{"compound": "m-zirconia", "measured": "a = 5.147, b = 5.205, c = 5.319 Å (powder XRD, on the paper's own axes)", "method": "DFT-PBE", "lattice constant a [Å]": 5.190, "lattice constant b [Å]": 5.242, "lattice constant c [Å]": 5.379, "cell angle β [degrees]": 99.68}